Computed values

formula & space group & system & method & volume [Å³ per atom] & lab value \\
\hline
Zn2CdMg2S5 & I-4m2 & +1.5% (001) biaxial strain & r²SCAN & 22.1 & - \\
Y3AsBi2 & P-3m1 & - & MACE-MPA-0 (machine-learned potential) & 29.3 & - \\
CsHO & Cmc21 & - & r²SCAN+rVV10 & 17.8 & - \\
NiPtSi & P4/nmm & - & HSE06 & 12.5 & - \\
Au2Ca2PAs & P3m1 & under 4 GPa & PBEsol & 19.8 & - \\
zinc-blende CdS & - & uniaxial [001] strain of +0.5% & r²SCAN & 25.5 & unstrained CdS (F-43m): volume 24.81 Å³/atom (diffraction) \\
AuCu2 & Cmcm & - & r²SCAN+SOC & 13.5 & - \\
CoIrSc2 & Fm-3m & - & r²SCAN & 16.3 & - \\
MgTe & Fm-3m & under 1 GPa & PBEsol & 25.3 & MgTe (P63mc) at ambient pressure: volume 32.42 Å³/atom (diffraction) \\
B3 BeSe & - & +1.5% (001) biaxial strain & r²SCAN-L & 17.5 & - \\
Ba2Cu3AgO4 & C2/m & - & r²SCAN & 17.0 & - \\
MoSi2-type ZnTi2 & - & - & r²SCAN+SOC & 16.1 & - \\
CuGaSn & P4/nmm & - & r²SCAN & 19.0 & - \\
In2GeS & R-3m & - & r²SCAN+SOC & 22.5 & - \\
PbZnAg2Se4 & I-42m & under 3 GPa & optB88-vdW & 26.8 & - \\
Nb2SiC & P63/mmc & - & rVV10 & 14.2 & - \\